According to DFT-r2SCAN, ZnAg3Ba3 (space group No. 63) has a B_0 of 27 GPa.
When Al2O3 (R-3c) is measured, the highest zone-centre phonon is 751 cm⁻¹ (corundum, ceramic, Raman backscattering). According to DFT-r2SCAN, sapphire (Al2O3) (remark: without LO-TO splitting) has a top zone-centre optical mode of 760 cm⁻¹.
At the DFT-HSE06 level, ordered InSe0.75S0.25 (space group No. 186) shows a calculated E_g^dir of 1.36 eV.
At the DFT-HSE06 level, LaMoN3 (space group C2/c) shows a calculated E_gap of 3.09 eV.
According to Boltzmann equation in the hybrid HSE06, ordered In0.75Al0.25P (space group No. 215) has a proportion of lattice thermal conductivity due to interband phonon tunnelling at 300 K (Boltzmann transport, HSE06) of 0.42 %, a HSE06 Boltzmann-transport lattice thermal conductivity anisotropy (highest/lowest direction) at 300 K of 1.00, a lowest directional lattice thermal conductivity at 300 K from the Boltzmann transport equation with HSE06 of 41.15 W/m-K, a mean relative phonon linewidth at 300 K (BTE, HSE06) of 0.50 %, a mean phonon thermal conductivity at 300 K from Boltzmann transport with the HSE06 hybrid functional of 41.15 W/m-K and a κ_l,avg (HSE06, T = 300 K, grain size 20 nm) of 3.33 W/m-K.
At the Boltzmann equation in the hybrid HSE06 level, TiAlLiO4 (space group No. 74) (temperature: 300) shows a mean phonon thermal conductivity at 300 K from Boltzmann transport with the HSE06 hybrid functional of 6.17 W/m-K, a lowest directional lattice thermal conductivity at 300 K from the Boltzmann transport equation with HSE06 of 4.23 W/m-K, a HSE06 Boltzmann-transport lattice thermal conductivity anisotropy (highest/lowest direction) at 300 K of 2.23, a mean relative phonon linewidth at 300 K (BTE, HSE06) of 4.92 % and a proportion of lattice thermal conductivity due to interband phonon tunnelling at 300 K (Boltzmann transport, HSE06) of 13.92 %.
At the r²SCANh level, α-LaB3O6 shows a ΔH_f of -3.01 eV/atom.
At the DFT-r2SCAN level, HfNb2C (space group Cmmm) shows a density of 9.71 g cm⁻³, an E_compound − E_competing phases of 103 meV per atom, an atomisation energy per atom of 7.16 eV/atom and a density of states at the Fermi energy of 0.49 per eV per atom.
According to DFT-r2SCAN, Ho4NaS5 (space group No. 71) (remark: 4f moments left out) has a net magnetic moment μ of 0.00 μB per atom.
In the lab, Y2O3 (Ia-3) shows a thermal conductivity of 12.72 W/(m K) (300 K). In the lab, Y2O3 (cubic, Ia-3) shows a thermal conductivity of 13.4 W/(m K) (single crystal). According to DFT-HSE06, monoclinic Y2O3 (space group No. 12) has a lattice contribution to the a-axis thermal conductivity at 300 K (HSE06 + BTE) of 4.28 W/m-K, a lattice contribution to the thermal conductivity along b at 300 K (Boltzmann transport, HSE06 hybrid functional) of 5.29 W/m-K, a c-axis lattice thermal conductivity at 300 K from the Boltzmann transport equation with HSE06 of 3.96 W/m-K, a κ-weighted median phonon MFP (HSE06, BTE, 300 K) of 31.8 nm, an average lattice thermal conductivity without isotope scattering at 300 K from the Boltzmann transport equation using HSE06 of 4.52 W/m-K and a HSE06 four-phonon scattering fraction for heat-carrying modes at 300 K of 10 %.
At the DFT-r2SCAN level, orthorhombic FeMnP shows an elastic shear modulus of 109 GPa and an elastic modulus (E) of 273 GPa.
At the DFT-r2SCAN level, ordered Cd0.8Zn0.2Se (space group No. 82) (temperature: 300) shows a largest principal value of the r2SCAN BTE lattice thermal conductivity tensor at 300 K of 5.72 W/m-K, an isotopically pure average lattice thermal conductivity at 300 K (r2SCAN, BTE) of 5.41 W/m-K, a four-phonon (4ph) share of scattering among the phonons responsible for heat transport at 300 K from the Peierls–Boltzmann equation in r2SCAN of 21.3 %, a mean free path above which phonons carry half of the heat at 300 K (Boltzmann transport, r²SCAN) of 185.1 nm, a lattice thermal conductivity along the a axis at 300 K from the Boltzmann transport equation with r2SCAN of 5.72 W/m-K and a lattice thermal conductivity along the b axis at 300 K (BTE, r2SCAN) of 5.72 W/m-K.